First-principles data

According to PET-OMat-S (machine-learned potential), Ti$_{2}$Bi (I4/mmm, tetragonal) (+1% biaxial strain parallel to (100)) has a volume of 20.8 Å³/atom.
According to r²SCAN, Ca2Ga4SO7 (R3m) has a volume of 12.4 Å³/atom.
At the r2SCAN+D3(BJ) level, ZrS$_{3}$ (zirconium trisulphide) (P2$_{1}$/m, monoclinic) (ε_[100] = +2.25%, uniaxial) (remark: without LO-TO splitting) shows a top optical phonon of 544 cm-1. In the lab, unstrained ZrS3 (P21/m) shows a highest zone-centre phonon of 527 cm⁻¹ (298 K, Ag mode, Raman).
According to r²SCAN, D019 Fe$_{3}$Sn (shear strain of +1.8% between the [11$\bar{2}$0] and [0001] directions) has a computed band gap of 0.00 eV.
At the HSE level, CdCuTeF (P4/nmm, tetragonal) shows an energy of formation of -0.93 eV/atom.
At the SCAN0 level, SrP$_{4}$ (P2$_{1}$/c, monoclinic) shows a computed smallest direct gap of 2.177 eV.
At the optB88-vdW level, AuSiAs (R3m) (+3% uniaxial strain along [11-20], other dimensions held) shows a computed smallest direct gap of 1.264 eV.
At the r²SCAN level, RhPtNiAl$_{3}$ (P3m1, trigonal) (-4.5% biaxial strain parallel to (0001)) shows a density of states within about 0.2 eV of the Fermi level of 0.479 states/eV per atom, a Drude plasma energy (mean over directions) of 6.179 eV, a Drude plasma energy (in the basal plane) of 6.139 eV, a Drude plasma energy (along c) of 6.260 eV, a resistivity times mean free path, ρλ (mean over directions) of 9.033 10⁻¹⁶ Ω m² and a resistivity times mean free path, ρλ (in the basal plane) of 9.367 10⁻¹⁶ Ω m².
At the GGA-PBEsol level, AgAlS$_{2}$ (silver thioaluminate) (R$\bar{3}$m, rhombohedral) (-1% biaxial strain parallel to (0001)) shows a volume of 18.9 Å³/atom. As measured, unstrained AgAlS2 (P3m1) has a volume of 18.14 Å³/atom (diffraction).
According to PET-OMAD-S (machine-learned potential), MgTaSb (P4/nmm, tetragonal) (remark: without LO-TO splitting) has a top optical phonon of 257 cm-1.
According to r²SCAN, ordered AlP$_{0.5}$Sb$_{0.5}$ (R3m, rhombohedral) (pressure: 4 GPa) has a lattice constant a of 4.039 Å, a lattice constant c of 19.95 Å, a density of 3.654 g/cm³, a mean distance to the nearest neighbour of 2.412 Å, a shortest distance from Sb to its first shell of neighbours of 2.554 Å and a longest distance from Sb to its first shell of neighbours of 2.615 Å.
At the LDA level, CsPbIrH$_{6}$ (P3m1, trigonal) shows a lowest optical phonon at the zone centre (negative if imaginary) of 43.55 cm⁻¹, a mean electronic relative permittivity of 5.693, a long-wavelength refractive index (mean over directions) of 2.386 and a birefringence (extraordinary less ordinary index) of -0.494.
At the PET-OMat-S (machine-learned potential) level, ordered ScTaSn$_{0.75}$Ge$_{0.25}$ (I4mm, tetragonal) (remark: without LO-TO splitting) shows a top optical phonon of 249 cm-1.
At the PET-OMAD-S (machine-learned potential) level, ZrAgAl2 (P4/mmm) shows a shear modulus (Hill average) of 53.17 GPa, a Young's modulus (Hill average) of 136.5 GPa, an elastic constant C11 of 154.6 GPa, an elastic constant C12 of 79.75 GPa, an elastic constant C13 of 84.19 GPa and an elastic constant C33 of 139.7 GPa.
At the MACE-MPA-0 (machine-learned potential) level, RuAl (ruthenium monoaluminide) (P4/mmm, tetragonal) shows an energy of formation of -0.67 eV/atom. In the lab, RuAl (Pm-3m) shows a formation enthalpy of -124 kJ/mol (give or take 0.017, by direct synthesis calorimetry).
At the GGA-PBEsol level, ordered AgIn$_{0.5}$Ga$_{0.5}$O$_{2}$ (P$\bar{3}$m1, trigonal) shows a lowest optical phonon at the zone centre (negative if imaginary) of 30.13 cm⁻¹.